DFT results

Task: estimate the DFT (LDA) result for ScY2N3 [Cmc21, no. 36].
Answer: theoretical widest gap near the Fermi level 0.842 eV and theoretical gap between filled and empty levels 0.842 eV

Task: estimate the HISS result for Mg substituting for Li in LiScTi2O6 [Pmc21] (1 in 4).
Answer: theoretical widest gap near the Fermi level 4.474 eV, theoretical gap between filled and empty levels 0.494 eV, net spin moment of the cell 1 μB and largest spin moment on one atom 0.354 μB

Q: What does SOGGA11 give for ZnCdTe2 [P1, no. 1]?
A: The theoretical widest gap near the Fermi level is 1.840 eV and the theoretical gap between filled and empty levels is 1.840 eV.

Task: estimate the DFT-PBEsol result for the V(Ga)^{0} defect (site 2 of 2) in GaInP2 [Cm, no. 8] (supercell of 32 atoms).
Answer: theoretical widest gap near the Fermi level 0.927 eV and theoretical gap between filled and empty levels 0.000 eV
Experiment gives undoped Ga0.5In0.5P (alloy, F-43m) a band gap of 1.9 eV (298 K, direct, random alloy (disordered Ga/In)).

Q: What does DFT-HSE06 give for InGa6As4Sb3 [P1]?
A: The theoretical widest gap near the Fermi level is 0.432 eV and the theoretical gap between filled and empty levels is 0.432 eV.

Task: estimate the DFT-HSE06 result for the Re(Ta) defect (site 1 of 2) in TaBiO4 [P-1, no. 2] (on 1 of 4 sublattice sites) (remark: doubtful: the cell isn't fully relaxed).
Answer: theoretical widest gap near the Fermi level 1.210 eV, theoretical gap between filled and empty levels 1.210 eV, net spin moment of the cell 2 μB and largest spin moment on one atom 1.008 μB
As measured, undoped TaBiO4 (P-1) has a band gap of 3.06 eV (powder, UV-vis diffuse reflectance).

Task: estimate the DFT-HSE06 result for the N(i)^{0} defect in WYN3 [Pmc21, no. 26] (supercell of 30 atoms).
Answer: theoretical widest gap near the Fermi level 1.709 eV, theoretical gap between filled and empty levels 1.709 eV, net spin moment of the cell 1 μB and largest spin moment on one atom 0.258 μB

Q: What does DFT-r2SCAN give for the Mn(Ag) defect (site 1 of 3) in NbTaAg6Te8 [P-4m2, no. 115] (on 1 of 12 sublattice sites)?
A: The theoretical widest gap near the Fermi level is 0.347 eV and the theoretical gap between filled and empty levels is 0.223 eV.

Q: What does DFT-r2SCAN give for Al3Ga2InAs6 [R3, no. 146]?
A: The theoretical widest gap near the Fermi level is 1.257 eV and the theoretical gap between filled and empty levels is 1.257 eV.

Q: What does DFT (LDA) give for Zn substituting for Ga (next to 1 As and 3 P) in GaAl2PAs2 [P3m1] (1 in 8)?
A: The theoretical widest gap near the Fermi level is 1.191 eV and the theoretical gap between filled and empty levels is 0.000 eV.

Task: estimate the revTPSS result for the P(Al)^{0} defect (next to 1 As and 3 P) in Al3Ga3P4As2 [Cm, no. 8] (supercell of 36 atoms).
Answer: theoretical widest gap near the Fermi level 0.382 eV and theoretical gap between filled and empty levels 0.382 eV

Task: estimate the DD-RSH-CAM result for the Pb(i)^{0} defect in PbBrI [R-3m, no. 166] (supercell of 24 atoms) (remark: doubtful).
Answer: theoretical widest gap near the Fermi level 1.615 eV